r2SCAN meta-GGA gives Ta<sub>5</sub>Fe<sub>4</sub>Co intermetallic (P4/mmm, No. 123) a density of states within about 0.2 eV of the Fermi energy of 0.605 states/eV per atom, a spin polarization near E<sub>F</sub> of 68.07 % and a highest spin magnetic moment among all atomic sites of 1.557 μB.
r2SCAN meta-GGA gives Co<sub>2</sub>BC<sub>3</sub> (Fmmm, No. 69) (remark: doubtful) a wavenumber of the lowest-lying optical phonon at the Brillouin zone centre (negative if imaginary) of 78.90 cm⁻¹.
r2SCAN meta-GGA predicts that Ga<sub>4</sub>CdSb<sub>4</sub>S (R3m, No. 160) (uniaxial [11-20] strain of +1.6%) has a cell volume per atom of 28.5 Å^3/atom.
r2SCAN+D3(BJ) gives Sb<sub>3</sub>S<sub>4</sub> (R-3m, No. 166) a ρ of 4.844 g cm⁻³, a mean nearest-neighbour (NN) spacing of 2.710 angstrom, a lattice parameter along the a axis of 4.054 angstrom, a c lattice constant of 35.66 angstrom and a S-site bond distance averaged over the first neighbor shell of 2.800 angstrom.
vdW-DF2 gives Mo<sub>6</sub>PbC<sub>3</sub>Ge<sub>4</sub> (R3m, No. 160) (remark: doubtful: it includes the strain energy of another functional's geometry) an E<sub>f</sub> of 0.70 eV/atom.
r2SCAN meta-GGA predicts that Ni2Ag2Sn3 (Amm2) has a density of states within about 0.2 eV of the Fermi energy of 0.486 states/eV per atom.
HSE06+D3(BJ) predicts that tantalum tungsten tin sulfide (TaWSn<sub>2</sub>S<sub>8</sub>) (P3m1, No. 156) has a density of states within about 0.4 eV of the Fermi energy of 0.164 states/eV per atom.
PET-MAD-S 1.6 (machine-learned potential) predicts that CaYLi<sub>2</sub>Sn<sub>2</sub> intermetallic (P-3m1, No. 164) (remark: without LO-TO splitting) has a maximum zone-center phonon frequency (no LO-TO splitting) of 388 cm⁻¹.
HISS predicts that cesium uranium fluoride (CsUF<sub>6</sub>) (R-3, No. 148) has a bulk modulus of 8 GPa.
In experiments on Li2AuSb (F-43m), the volume is 16.71 Å³/atom (diffraction). LAK predicts that Li2AuSb (F-43m) has a cell volume per atom of 18.5 Å^3/atom.
Experimentally, unstrained InTe (I4/mcm) has a band gap of 0.22 eV (polycrystal, optical absorption). HSE06 hybrid DFT predicts that tetragonal InTe (I4/mcm) (+2.4% uniaxial strain along [001], other dimensions held) has a theoretical minimum vertical band gap of 0.506 eV and an optical transition energy (median) of 3.419 eV.
As measured, unstrained GaNbO4 (C2) has a volume of 12.59 Å³/atom (diffraction). r2SCAN meta-GGA gives gallium niobium oxide (GaNbO<sub>4</sub>) (C2/m, No. 12) ((001) biaxial strain, ε = +4.5%) a cell volume per atom of 13.2 Å^3/atom.